First-principles data

PbB₂ZrO₆ (space group R3̄) by HSE06 hybrid DFT → volume 12.5 Å³/atom
SnF3Br (space group Pmmn) by r2SCAN+D3(BJ) → volume 19.4 Å³/atom
Sc5YN6 (space group P4/mmm) by DFT (PBEsol) → volume 11.8 Å³/atom
NaBeAs (space group P4/nmm) by HSE06 hybrid DFT → volume 17.2 Å³/atom; vs experimental value: NaBeAs (P63/mmc): volume = 18.85 Å³/atom (diffraction)
SrNi2P2 (space group I4/mmm), -1.2% biaxial strain in the (110) plane by DFT (PBEsol) → volume 15.7 Å³/atom
Ni3In2Te2 (space group C2/m), +1.5% biaxial strain in the (100) plane by vdW-DF-C09 → volume 19.5 Å³/atom
Cs₂H₂SSe (space group P1̄), at 1.5 GPa by r2SCAN meta-GGA → volume 26.4 Å³/atom
HfZrIrCo (space group F4̄3m) by r2SCAN+rVV10 (remark: not the ground state) → volume 16.9 Å³/atom
high quartz (SiO₂) by r2SCAN meta-GGA → volume 13.7 Å³/atom; vs experimental value: volume = 13.23 Å³/atom (diffraction)
Ga8Bi4As3Sb (space group P3m1) by PET-OMAD-S (machine-learned potential) → volume 27.8 Å³/atom
C₁₂H₁₂N₂O₂ (space group P1̄), at 3 GPa by r2SCAN+D3(BJ) → volume 7.8 Å³/atom
Al6N3As2Bi (space group Cm) by PET-MAD-S 1.6 (machine-learned potential) → volume 17.3 Å³/atom
FeB (space group Cmcm) by CHGNet 0.3.0 (machine-learned potential) → volume 8.0 Å³/atom; vs experimental value: FeB (Pnma): volume = 8.23 Å³/atom (300 K, diffraction)
cubic perovskite BaTiO₃ by PBEsol+U → volume 12.5 Å³/atom; vs experimental value: volume = 12.87 Å³/atom (diffraction)
Pd₈CuAg (space group P4/m) by MACE-MPA-0 (machine-learned potential) → volume 15.4 Å³/atom
TaMoRuCo₄Rh (space group Amm2), -1.5% strain applied along the [100] axis by HSE06 hybrid DFT → volume 12.1 Å³/atom